Calculated properties

Cr4Cu2CN (Pmm2) (under uniaxial strain of +1.5% in the [001] direction) was studied in DFT-PBEsol (remark: doubtful), where its calculated band gap equals 0.00 eV.
NiPd2CuSn4 (C2/m) was studied in DFT-r2SCAN, where its mean distance from the Pd site to its 8 nearest neighbours equals 2.718 Å.
SrFeRhAs2 (C2) was studied in DFT-PBEsol (remark: doubtful: it relaxed to a cell whose proportions differ from the given one's by over 8%), where its density of states within about 0.4 eV of the Fermi level equals 0.522 states/eV per atom and its energy relative to the I-4m2 order equals -27.18 meV/atom.
Within TASK, NpOSe (P4/nmm) (under uniaxial strain of +0.8% in the [100] direction) is found to have a largest spin moment on one atom of 3.368 μB.
BaTi2O5 (Pnma) was studied in DFT-HSE06, where its calculated smallest direct gap equals 4.697 eV.
Mg2YSbO6 (R3) was studied in SevenNet-0 (machine-learned potential), where its shear modulus (Hill average) equals 71.28 GPa, its Young's modulus (Hill average) equals 183.1 GPa, its elastic constant C11 equals 244.0 GPa, its elastic constant C12 equals 106.5 GPa, its elastic constant C13 equals 89.89 GPa and its elastic constant C33 equals 218.9 GPa.
Within PBEsol+DMFT, Sc4CoAg3 (P4/mmm) (under uniaxial strain of +1.2% in the [001] direction) is found to have a largest lasting moment of a d shell in the paramagnet of 0.339 μB, a largest instantaneous moment of a d shell of 1.461 μB and a mass enhancement of the quasiparticles of 1.163.
Within DFT-r2SCAN, Zn5Hg2Se7 (R3m) is found to have a hole mass (harmonic mean over directions) of 0.245 m_e.
Within PBEsol+DMFT, TiMnPd6 (P4/mmm) is found to have a largest lasting moment of a d shell in the paramagnet of 4.089 μB and a largest instantaneous moment of a d shell of 4.170 μB.
In3Al2PSb4 (C2) (-1.5% biaxial strain in the (001) plane) was studied in DFT-HSE06, where its longest distance from Sb to its first shell of neighbours equals 2.810 Å and its strain normal to the (001) plane equals 1.236 %.
BaSi7P10 (P1) (biaxially strained by -0.8% in the (001) plane) was studied in DFT-HSE06, where its volume equals 20.2 Å³ per atom.
Within WC, Rb2TaNbO6 (Imm2) (shear strain of +3.38% between the [010] and [100] directions) (remark: doubtful) is found to have a hole mass (harmonic mean over directions) of 1.611 m_e.
Within DFT-HSE06, MgSc2SiO6 (R-3) is found to have a calculated smallest direct gap of 6.564 eV and a hole mass (harmonic mean over directions) of 1.067 m_e.
Nb2Se (P4/nmm) (+2% biaxial strain in the (001) plane) was studied in GFN1-xTB (tight binding) (remark: doubtful: it relaxed to a cell whose proportions differ from the given one's by over 8%), where its calculated band gap equals 0.00 eV.
NaLiH2S2 (Pm) was studied in PBE0, where its calculated smallest direct gap equals 5.294 eV.
Within DFT-r2SCAN, SnPb14Si (R3m) is found to have a volume of 40.1 Å³ per atom.
In the lab, Ga (Cmcm) shows a volume of 18.63 Å³/atom (220 K, diffraction). Within MACE-MPA-0 (machine-learned potential), fcc Ga is found to have a volume of 18.8 Å³ per atom.
Within BLYP, HfCuIn (P-62m) (+1% biaxial strain in the (0001) plane) is found to have a volume of 19.5 Å³ per atom.
Mg6Rh8ZnCd (Cmmm) was studied in DFT-r2SCAN, where its density equals 8.060 g/cm³, its mean distance to the nearest neighbour equals 2.645 Å, its lattice constant a equals 6.191 Å, its lattice constant b equals 12.35 Å, its lattice constant c equals 6.181 Å and its mean distance from the Rh site to its 12 nearest neighbours equals 2.798 Å.
In the lab, unstrained Au3Cu (Pm-3m) shows a volume of 17.07 Å³/atom (diffraction). Au3Cu (Pm-3m) (biaxially strained by -2% in the (111) plane) was studied in EAM (force field), where its volume equals 15.1 Å³ per atom.
Within DFT-HSE06, Cs2Rb2TeSe (Imma) is found to have a calculated smallest direct gap of 2.735 eV.
HfTa2Te6 (C2/m) (at 3 GPa) was studied in vdW-DF2, where its density of states within about 0.2 eV of the Fermi level equals 0.551 states/eV per atom.
FeAuBi4 (P2/m) was studied in optB88-vdW, where its density of states within about 0.2 eV of the Fermi level equals 0.554 states/eV per atom, its spin polarisation near the Fermi level equals -8.46 % and its largest spin moment on one atom equals 1.674 μB.
Al2SeS (P21/m) was studied in DFT-r2SCAN (remark: doubtful: it includes the strain energy of another functional's geometry), where its formation energy equals -0.93 eV per atom.
Within SOGGA, CaAu4Sb2 (R-3m) is found to have a formation energy of -0.28 eV per atom.
Cd3S2Se (P-4m2) was studied in DFT-r2SCAN, where its hole mass (harmonic mean over directions) equals 0.349 m_e.
Within DFT-PBEsol, TaNbAs2 (Imm2) (biaxially strained by -2.4% in the (001) plane) (remark: without LO-TO splitting) is found to have a highest zone-center phonon of 291 cm⁻¹.
Within SevenNet-0 (machine-learned potential), Au2Cu7Sn3 (P3m1) (remark: without LO-TO splitting) is found to have a highest zone-center phonon of 213 cm⁻¹.
Within v2-sregTM, Ca4Ni4Pb (C2/m) is found to have a density of states within about 0.2 eV of the Fermi level of 0.637 states/eV per atom.
Within DFT-HSE06, PbSn2HgSe4 (Imma) (Imma order with 62% unlike pairs) is found to have a calculated band gap of 0.00 eV.
MgMnCl4 (P2/m) was studied in DFT-HSE06, where its magnetic moment equals 0.83 μB per atom.
Within SevenNet-l3i5+D3(BJ) (machine-learned potential), Zn3Bi2S2Cl8 (C2/m) is found to have a bulk modulus of 36 GPa.